* hafnon (HfSiO$_{4}$): PBEsol directional harmonic mean hole mass ⟨1/m$_{h}$*⟩⁻¹ 2.322 m_0, polycrystalline shear modulus in the Voigt-Reuss-Hill approximation 111.0 GPa, VRH Young's modulus 287.7 GPa, c$_{11}$ 441.3 GPa, c$_{12}$ 73.41 GPa [lab value: Young's modulus = 297 GPa (powder, nanoindentation)]
* rocksalt BaTe, -1.5% uniaxial strain along [110]: rSCAN directional harmonic mean hole mass ⟨1/m$_{h}$*⟩⁻¹ 0.406 m_0, strain-induced change in total energy 1.197 meV atom⁻¹, longitudinal stress in uniaxial tension (+) or compression (−) -0.565 GPa
* rock-salt MgS in Fm-3m, -1% biaxial strain in the (001) plane: PBE directional harmonic mean hole mass ⟨1/m$_{h}$*⟩⁻¹ 0.500 m_0
* Au$_{2}$S in Pn$\bar{3}$m, No. 224, at 2 GPa: PBE+D4 directional harmonic mean hole mass ⟨1/m$_{h}$*⟩⁻¹ 0.398 m_0
* delafossite InAgO$_{2}$ in R$\bar{3}$m, No. 166: PBEsol (remark: doubtful: the gap is so narrow that the bands may be inverted) directional harmonic mean hole mass ⟨1/m$_{h}$*⟩⁻¹ 0.852 m_0
* rhombohedral BaTiO3 in R3m, -3% uniaxial strain along [0001]: PBE directional harmonic mean hole mass ⟨1/m$_{h}$*⟩⁻¹ 1.210 m_0, strain-induced change in total energy 8.363 meV atom⁻¹, longitudinal stress in uniaxial tension (+) or compression (−) -7.043 GPa
* SrS in Fm-3m, on the lattice of BaS: LDA directional harmonic mean hole mass ⟨1/m$_{h}$*⟩⁻¹ 0.541 m_0
* PtK$_{2}$Br$_{4}$ in P4/mmm, No. 123, +1% biaxial strain in the (001) plane: PBEsol (remark: doubtful) directional harmonic mean hole mass ⟨1/m$_{h}$*⟩⁻¹ 3.456 m_0
* Cd$_{2}$MgSe$_{3}$ in I$\bar{4}$m2, No. 119: PBE+D3(BJ) directional harmonic mean hole mass ⟨1/m$_{h}$*⟩⁻¹ 0.287 m_0
* SiS2 in P41212: r2SCAN directional harmonic mean hole mass ⟨1/m$_{h}$*⟩⁻¹ 0.697 m_0
* marcasite-type OsP$_{2}$: PBE (remark: doubtful) directional harmonic mean hole mass ⟨1/m$_{h}$*⟩⁻¹ 1.057 m_0
* AlGa$_{2}$P$_{2}$N in Cm, No. 8: PBEsol directional harmonic mean hole mass ⟨1/m$_{h}$*⟩⁻¹ 0.483 m_0, polycrystalline shear modulus in the Voigt-Reuss-Hill approximation 59.83 GPa, VRH Young's modulus 150.9 GPa, Poisson's ratio (Voigt–Reuss–Hill average) 0.261, hardness (Vickers, empirical estimate) 9.035 GPa
* Al$_{2}$GaBN$_{4}$ in I$\bar{4}$2m, No. 121, +0.8% biaxial strain in the (100) plane: rVV10 directional harmonic mean hole mass ⟨1/m$_{h}$*⟩⁻¹ 0.601 m_0
* Sc3AlN4 in I4/mmm, +1% biaxial strain in the (001) plane, other dimensions held: PBEsol directional harmonic mean hole mass ⟨1/m$_{h}$*⟩⁻¹ 0.335 m_0, strain-induced change in total energy 3.032 meV atom⁻¹, half-trace of the in-plane stress tensor (compression negative) 4.848 GPa
* α-B in R$\bar{3}$m, No. 166, -1% biaxial strain in the (0001) plane: optB86b-vdW directional harmonic mean hole mass ⟨1/m$_{h}$*⟩⁻¹ 0.279 m_0, strain-induced change in total energy 2.683 meV atom⁻¹, half-trace of the in-plane stress tensor (compression negative) -5.866 GPa [lab value: unstrained B (β-rhombohedral, R-3m): hole mass = 1.8 m_e]
* sphalerite-type CdTe, +1.2% biaxial strain in the (001) plane: r2SCAN directional harmonic mean hole mass ⟨1/m$_{h}$*⟩⁻¹ 0.201 m_0, strain-induced change in total energy 1.062 meV atom⁻¹, half-trace of the in-plane stress tensor (compression negative) 0.456 GPa [lab value: unstrained CdTe (zincblende, F-43m): hole mass = 0.66 m_e (77 K)]
* 3C-SiC in F$\bar{4}$3m, No. 216: PBEsol directional harmonic mean hole mass ⟨1/m$_{h}$*⟩⁻¹ 0.492 m_0 [lab value: hole mass = 0.45 m_e (3C)]
* c-BAs, -0.8% biaxial strain in the (111) plane: MS2 directional harmonic mean hole mass ⟨1/m$_{h}$*⟩⁻¹ 0.256 m_0, strain-induced change in total energy 2.364 meV atom⁻¹, half-trace of the in-plane stress tensor (compression negative) -3.256 GPa
* delafossite RhAgO$_{2}$: PBEsol (remark: doubtful) directional harmonic mean hole mass ⟨1/m$_{h}$*⟩⁻¹ 2.026 m_0
* 2H-SnS$_{2}$ in P$\bar{3}$m1, No. 164, -1.5% biaxial strain in the (0001) plane: LDA (VWN) directional harmonic mean hole mass ⟨1/m$_{h}$*⟩⁻¹ 1.030 m_0
* GaSrGeH in P3m1, No. 156: LAK directional harmonic mean hole mass ⟨1/m$_{h}$*⟩⁻¹ 0.101 m_0
* half-Heusler ZnLiAs in F$\bar{4}$3m, No. 216: PBEsol directional harmonic mean hole mass ⟨1/m$_{h}$*⟩⁻¹ 0.114 m_0
* ZnSr$_{2}$N$_{2}$ in I4/mmm, No. 139: PBE+D3(BJ) (remark: doubtful) directional harmonic mean hole mass ⟨1/m$_{h}$*⟩⁻¹ 0.757 m_0
* C in Fd-3m, +1.6% uniaxial strain along [001]: PBE+D4 directional harmonic mean hole mass ⟨1/m$_{h}$*⟩⁻¹ 0.341 m_0, strain-induced change in total energy 4.688 meV atom⁻¹, longitudinal stress in uniaxial tension (+) or compression (−) 16.55 GPa [lab value: unstrained C (diamond, Fd-3m): hole mass = 0.75 m_e (298 K)]